Computed values

| formula | space group | case | theory | average volume per atom [Å³/atom] | measured |
|---|---|---|---|---|---|
| orthorhombic GaAlPSb | Pmm2 | - | GGA-PBEsol | 24.3 | - |
| tetragonal Ba<sub>2</sub>ZrNbO<sub>6</sub> | P4/mmm | - | GGA-PBEsol | 14.2 | - |
| orthorhombic Cs<sub>2</sub>Ni<sub>3</sub>P<sub>2</sub>I<sub>2</sub> | Fmm2 | at p = 2 GPa | MACE-MPA-0 (machine-learned potential) | 27.6 | - |
| AlB2-type TaB<sub>2</sub> | - | - | GGA-PBEsol | 9.1 | volume 8.81 Å³/atom (diffraction) |
| cubic Sb | Fm-3m | - | CHGNet 0.3.0 (machine-learned potential) | 27.5 | volume 24.49 Å³/atom (diffraction) |
| monoclinic Cu<sub>2</sub>In<sub>3</sub> | C2/m | - | PET-MAD-S 1.6 (machine-learned potential) | 19.2 | - |
| monoclinic Fe<sub>2</sub>SSe | P2<sub>1</sub>/m | -3% axial strain in the [100] direction | GGA-PBE | 15.2 | - |
| tetragonal Cd<sub>3</sub>F<sub>2</sub>Br<sub>4</sub> | I4/mmm | +1.6% equibiaxial strain in (001) | GGA-PBEsol | 30.4 | - |
| TiV2NbO8 | Cmm2 | - | PET-OMat-S (machine-learned potential) | 11.1 | - |
| tetragonal Cd<sub>2</sub>ZnTe<sub>3</sub> | I-4m2 | - | GGA-PBEsol | 32.1 | - |
| Mg3ZnO4 | P4/mmm | -2.4% uniaxial strain along [001] | GGA-PBE | 9.7 | - |
| trigonal Zn<sub>3</sub>SeTe<sub>2</sub> | P3m1 | +2% equibiaxial strain in (0001) | Stillinger-Weber (force field) | 27.0 | - |
| orthorhombic Tb<sub>3</sub>Fe<sub>2</sub>Si<sub>3</sub> | Cmcm | - | GGA-PBE | 18.5 | - |
| rhombohedral Cd<sub>2</sub>PI | R3m | -0.5% equibiaxial strain in (0001) | PBE+D3 | 31.2 | - |
| rhombohedral Ge<sub>2</sub>SSe | R-3m | - | LDA | 19.9 | - |
| rhombohedral BePbAs<sub>2</sub> | R3m | -2.4% axial strain in the [11-20] direction | PET-OMAD-S (machine-learned potential) | 22.7 | - |